Simulation summary

| Compound | Symmetry | Case | Method | Remark | Result | experiment |
|---|---|---|---|---|---|---|
| trigonal ordered In$_{0.5}$Ga$_{0.25}$Al$_{0.25}$O | P-31m, No. 162 | -1.5% (0001) biaxial strain | PET-OMAD-S (machine-learned potential) | - | energy relative to the unstrained cell 6.615 meV/atom; mean in-plane stress, positive in tension -5.969 GPa | - |
| rhombohedral ordered Cd$_{0.5}$Hg$_{0.5}$S | R3m, No. 160 | - | Stillinger-Weber (force field) | without LO-TO splitting | highest zone-center phonon 370 cm-1 | - |
| Sn2GeSeTe2 | P-3m1 | - | HSE03 | - | calculated band gap 0.20 eV | - |
| SnMoO5 | I4mm | at 1.5 GPa | DFT-PBE | - | lattice constant a 5.318 Å; lattice constant c 9.258 Å; density 3.738 g/cm³; mean distance to the nearest neighbour 1.855 Å; mean distance from the Mo site to its 5 nearest neighbours 1.841 Å | - |
| monoclinic zinc metasilicate | Cm, No. 8 | - | SevenNet-l3i5+D3(BJ) (machine-learned potential) | without LO-TO splitting | highest zone-center phonon 1003 cm-1 | - |
| rhombohedral MgB$_2$ZrO$_6$ | R-3, No. 148 | -0.75% (0001) biaxial strain | PET-OMat-S (machine-learned potential) | - | volume 10.1 Å³/atom | - |
| trigonal ordered InTe$_{0.5}$Se$_{0.25}$S$_{0.25}$ | P3m1, No. 156 | -1.5% (0001) biaxial strain | vdW-DF-cx | - | energy relative to the unstrained cell 2.984 meV/atom; mean in-plane stress, positive in tension -1.030 GPa | - |
| beta-quartz germanium dioxide | - | - | DFT (LDA) | doubtful: it includes the strain energy of another functional's geometry | energy relative to the Fd-3m structure -80.39 meV/atom | - |
| orthorhombic Zn$_3$S$_2$Se | C222, No. 21 | uniaxially strained by -1.2% along [010] | GLLB-SC | - | calculated smallest direct gap 1.967 eV | - |
| WMoO4 | P-6m2 | - | DFT (LDA) | - | hole mass (harmonic mean over directions) 0.486 m_e | - |
| CuHgSBr | Pmma | +1% biaxial strain in the (100) plane | DFT-PBE | - | lattice constant a 9.996 Å; lattice constant b 4.175 Å; lattice constant c 9.731 Å; density 6.152 g/cm³; mean distance to the nearest neighbour 2.417 Å; shortest distance from Cu to its first shell of neighbours 2.289 Å | CuHgSBr (Pmma): a = 10.009, b = 4.138, c = 9.184 Å (diffraction, on the paper's own axes); unstrained CuHgSBr (orthorhombic): density 6.62 g/cm³ (203 K, calculated from X-ray cell) |
| monoclinic ordered W$_{0.5}$Mo$_{0.5}$Se$_{1.75}$Te$_{0.25}$ | Pm, No. 6 | - | DFT (LDA) | doubtful: it includes the strain energy of another functional's geometry | formation energy -0.60 eV/atom | - |
| trigonal Pb$_2$Si$_4$C$_5$Ge | P3m1, No. 156 | - | rev-vdW-DF2 | - | volume 14.5 Å³/atom | - |
| chromium tribromide | - | two-dimensional crystal | r²SCAN+rVV10 | doubtful | electron affinity 4.89 eV | - |
| tetragonal SrPbRu$_2$O$_6$ | I-42m, No. 121 | -1% (110) biaxial strain | optB88-vdW | - | magnetic moment 0.25 μB/atom | - |
| CuAu-ordered GaAs$_{0.5}$Sb$_{0.5}$ | P-4m2, No. 115 | - | PBEsol+D3(BJ)+SOC | doubtful | elastic constant C44 43.59 GPa; Poisson's ratio (Hill average) 0.270; Vickers hardness (empirical estimate) 5.232 GPa; longitudinal speed of sound in a polycrystal 4.415 km/s; transverse speed of sound in a polycrystal 2.479 km/s; elastic Debye temperature 281.8 K | - |
| WNbIr2Co4 | Amm2 | - | DFT (LDA) | - | calculated band gap 0.00 eV | - |
| orthorhombic ordered Ge$_{0.5}$Si$_{0.5}$O$_2$ | C222$_1$, No. 20 | +1% (010) biaxial strain | DFT-PBEsol | - | longest distance from Si to its first shell of neighbours 1.630 Å; strain normal to the (010) plane -0.239 % | - |
| cubic YPtCu$_4$ | F-43m, No. 216 | - | PET-OMat-S (machine-learned potential) | - | lowest optical phonon at the zone centre (negative if imaginary) 76.53 cm⁻¹ | - |
| orthorhombic TiMo$_3$Ru$_4$ | Cmmm, No. 65 | - | r²SCAN+rVV10 | - | density of states within about 0.2 eV of the Fermi level 0.586 states/eV per atom | - |
| hexagonal Ba$_2$CuSe$_3$ | P-6, No. 174 | - | DFT-PBEsol | - | volume 38.0 Å³/atom | - |
| Cu2SnHfO4 | Cm | - | LDA+U | - | density of states within about 0.2 eV of the Fermi level 0.099 states/eV per atom | - |
| hexagonal Au$_3$Ag$_3$Sn$_2$ | P-6m2, No. 187 | - | LAK | doubtful | density of states within about 0.2 eV of the Fermi level 0.221 states/eV per atom | - |
| trigonal Cd$_2$AsCl | P3m1, No. 156 | - | MACE-MPA-0 (machine-learned potential) | doubtful: it relaxed to a cell whose proportions differ from the given one's by over 8%; without LO-TO splitting | highest zone-center phonon 206 cm-1 | - |